DFT results

formula, symmetry, case, method, remark, result, measured
AgBiSeBr2, "C2/m, no. 12", -, HSE06+D3, -, net spin moment 0.00 Bohr magnetons per atom, -
TmHg3, "P6_3/mmc, no. 194", -, r2SCAN, -, mean atomic volume 22.7 Å³/atom, -
EuTiO3(OH), "C2/m, no. 12", -, "the Hubbard-I limit (on PBEsol, with multiplets scaled to measurement)", -, Hubbard-I lanthanide valency 3; energy to transfer an electron from the filled bands into the 4f shell 3.47 eV, -
Zr5Pt3O, "P6_3/mcm, no. 193", -, r2SCAN, -, enthalpy of formation -1.47 eV/atom, -
TaCoB, "Pnma, no. 62", -, r2SCAN, the magnetic order is undecided, largest site-resolved magnetic moment 0.37 μ_B; net magnetization 0.15 T; absolute spin polarisation at the Fermi level 6 %; energetic preference for ferromagnetism over the lowest-lying alternative ordering 1 meV per magnetic atom, -
YAlN2, P4/nmm, -, HSE06, -, mean atomic volume 11.8 Å³/atom, -
RbKO, "P4/nmm, no. 129", -, r2SCAN+rVV10, -, mean atomic volume 21.5 Å³/atom, -
SrAl2TeSe3, "C2, no. 5", -, HSEsol, -, net spin moment 0.00 Bohr magnetons per atom, -
LaPtGaSi2, "I4mm, no. 107", -, r2SCAN, -, mean atomic volume 19.0 Å³/atom, -
LiSc2Ag, "P4/nmm, no. 129", -, PBE, -, enthalpy of formation -0.13 eV/atom, -
T2-phase sodium niobium oxide, -, -, r2SCAN, -, enthalpy of formation -2.73 eV/atom, "NaNbO3 (orthorhombic, Pbcm): formation enthalpy = -1287 kJ/mol (298 K)"
LuPd2Al, "Fm-3m, no. 225", -, r2SCAN, -, mean atomic volume 17.1 Å³/atom, -
Ca2C, "Fm-3m, no. 225", -, r2SCAN+rVV10, -, mean atomic volume 20.2 Å³/atom, -
calcite-type scandium borate, "R-3c, no. 167", -, HSE06, -, calculated minimum direct energy gap 6.30 eV, -
Ti2Al, "Cmmm, no. 65", -, r2SCAN, -, enthalpy of formation -0.30 eV/atom, -
Mg2MnH7, "Cmcm, no. 63", -, PBE, -, mean atomic volume 7.3 Å³/atom, -
Cs4Pb2Sn3, "P2_1, no. 4", -, r2SCAN, -, net spin moment 0.00 Bohr magnetons per atom, -
praseodymium niobate (PrNbO4), "C2/c, no. 15", -, r2SCAN, 4f moments left out, net spin moment 0.00 Bohr magnetons per atom, -
K2MgHfSe4, "P2/c, no. 13", -, r2SCAN+rVV10, -, enthalpy of formation -1.56 eV/atom, -
KZnAs, P-6m2, -, "an optimally tuned hybrid (PBE-based, with a spin-orbit correction)", -, calculated difference between the minimum direct gap and the fundamental gap with the optimally tuned hybrid functional 0.11 eV, -
VSi2O2N2, "P-3m1, no. 164", -, r2SCAN+rVV10, -, enthalpy of formation -1.95 eV/atom, -
CeRhCu, Pnma, -, r2SCAN, the magnetic order is undecided, largest site-resolved magnetic moment 0.31 μ_B; net magnetization 0.07 T; absolute spin polarisation at the Fermi level 33 %; energetic preference for ferromagnetism over the lowest-lying alternative ordering 3 meV per magnetic atom, -
NaLuSi2O6, "C2/c, no. 15", -, PBE, -, enthalpy of formation -2.88 eV/atom, -
YNi3Sn2, "P6/mmm, no. 191", -, r2SCAN, -, enthalpy of formation -0.32 eV/atom, -
Sr2LaMn2O7, "I4mm, no. 107", transition: Curie, PBE force theorem, -, paramagnetic Curie temperature θ_p (force theorem) 106 K, -
Li2CoS2, "F-43m, no. 216", -, r2SCAN, -, enthalpy of formation -1.06 eV/atom, -
tetragonal KN3, I4/mcm, -, r2SCAN, -, calculated minimum direct energy gap 4.68 eV, -
Rb4ZrS4, "P-42_1c, no. 114", -, PBE, -, energy relative to the most stable decomposition products -59 meV atom⁻¹, -
half-Heusler CrNiSb, -, -, PBE, -, net spin moment 1.02 Bohr magnetons per atom, -
Li5Mn4N6, Cm, -, r2SCAN, -, ρ 4.29 g/cm³; energy relative to the most stable decomposition products 82 meV atom⁻¹; cohesive energy (E_coh) 3.85 eV/atom, -
Li2Mg(CO3)2, "P-3, no. 147", -, PBE0, -, calculated E_g 7.36 eV, -
actinium triiodide (AcI3), "P6_3/m, no. 176", -, r2SCAN, -, mean atomic volume 43.2 Å³/atom, -